Calculated properties

PBEsol run on tetragonal Mn2CoAl in P4mm (remark: doubtful) finished: speed of sound (longitudinal, polycrystalline) = 7.041 km/s, S-wave velocity of the polycrystalline material = 4.149 km/s, θD from elastic constants = 610.9 K
GW (G0W0@r2SCAN) run on alpha-tin(II) sulfide, biaxially strained by +3% in the (001) plane finished: calculated direct gap Eg,dir = 1.907 eV; vs observed: unstrained SnS (orthorhombic puckered-layer (Pmcn), Pnma): smallest direct gap = 1.28 eV (300 K, polarized reflection/transmission)
PBEsol run on monoclinic CuGaSeTe in Cc (remark: doubtful: the gap is so narrow that the bands may be inverted) finished: electron band mass = 0.03 m₀
HSE06+D3 run on C3FN in P21/m finished: volumetric mass density = 1.403 g/cm^3, mean distance to the closest neighbouring atom = 1.194 angstrom, lattice parameter a = 4.386 angstrom, unit cell dimension b = 5.961 angstrom, c = 6.277 angstrom, lattice parameter β (conventional cell) = 95.27 degrees
r2SCAN+D3(BJ) run on wolframite-type scandium niobate finished: εs = 24.7
PBEsol run on orthorhombic WMo2 in Cmcm finished: λep = 0.364, electron MFP at 300 K = 13.81 nm
LDA+SOC run on cubic ScMnFe4 in F-43m finished: magnetic moment per atom = 1.65 μB per atom
SevenNet-0 (machine-learned potential) run on tetragonal Mn2PtGe in P4/mmm, uniaxial [100] strain of -3.6% (remark: without LO-TO splitting) finished: highest-frequency Γ mode without LO–TO splitting = 187 1/cm
SevenNet-0 (machine-learned potential) run on orthorhombic CsAuCdTe2 in Cmme (remark: without LO-TO splitting) finished: highest-frequency Γ mode without LO–TO splitting = 163 1/cm
r2SCAN run on rhombohedral Zn5S4Se in R3m finished: electron band mass = 0.18 m₀
PBEsol run on tetragonal AuSn2In in P4/mmm finished: elastic constant C33 = 73.59 GPa, elastic constant C44 = 14.28 GPa, intraband plasma frequency ωp (isotropic average) = 8.722 eV, Drude ħω_p (ab-plane component) = 8.650 eV, free-carrier plasma energy in the c direction = 8.863 eV, directionally averaged resistivity–mean free path product = 8.685 10⁻¹⁶ Ω m²
r2SCAN run on ZnGa2STeSe2 in P1 finished: mean electronic dielectric constant ε∞ = 7.015, directionally averaged long-wavelength refractive index = 2.648
WC run on tetragonal Ti2WIn in P4/mmm, uniaxial [110] strain of +2% finished: DOS within ~0.2 eV of EF = 0.664 states/eV per atom, average Fermi velocity = 3.284 10⁵ m/s
TM run on tetragonal InMnSn in P4/nmm finished: calculated band-gap energy = 0.00 eV
PET-MAD-S 1.6 (machine-learned potential) run on GaAl6As5Sb2 in R3m (remark: without LO-TO splitting) finished: highest-frequency Γ mode without LO–TO splitting = 377 1/cm
PBEsol run on monoclinic Li2CrInO4 in C2/m finished: volume = 9.8 Å3/atom